Calculated properties

GGA-PBEsol predicts that L12 Pt3Y (space group Pm-3m) has an electronic density of states near the Fermi level (within about 0.2 eV) of 0.665 states/eV per atom, a Fermi-surface average of v_F of 4.139 10⁵ m/s, a Drude ħω_p (rms average over x, y and z) of 4.987 eV and a ρ × λ (directional average) of 10.08 10⁻¹⁶ Ω m². GGA-PBEsol predicts that NbTi2CN2 (space group I4mm) has an electronic density of states near the Fermi level (within about 0.2 eV) of 0.312 states/eV per atom, a G_VRH of 199.7 GPa, a Hill-averaged Young's modulus of 489.6 GPa, an elastic stiffness c11 of 571.5 GPa, an elastic stiffness c12 of 228.0 GPa and an elastic stiffness c13 of 118.4 GPa. GGA-PBEsol predicts that A15 V3Sb (space group Pm-3n) has a K_0 of 191 GPa. Experimentally, unstrained Mg2SiO4 (forsterite, Pnma) has an optical gap of 7.5 eV (single crystal, onset of absorption, possibly excitonic, band gap may be higher, optical transmission). WC predicts that Mg2SiO4 (space group Fd-3m) (+0.8% uniaxial deformation along [001]) has a computed lowest direct band-gap energy E_dir of 4.789 eV. Experimentally, InTe (Fm-3m) has an electron–phonon coupling constant of 0.63 (cubic rocksalt, by McMillan's formula, specific heat with McMillan formula). r²SCAN gives InTe (space group Fm-3m) an electron-phonon coupling constant λ of 0.800 and a mean free path l_e of conduction electrons at room temperature of 5.214 nm. PET-OMAD-S (machine-learned potential) gives ZnHg2Te3 (space group I-4m2) an atomic volume of 32 Å^3/atom. Experiment gives CsCl (Pm-3m) a formation enthalpy of -438 kJ/mol (298 K). GGA-PBEsol predicts that α-CsCl (space group Pm-3m) has an enthalpy of formation of -2.0 eV atom⁻¹. Experimentally, AgI (F-43m) has a band gap of 2.8 eV (zincblende). rSCAN gives γ-AgI a computed lowest direct band-gap energy E_dir of 1.730 eV.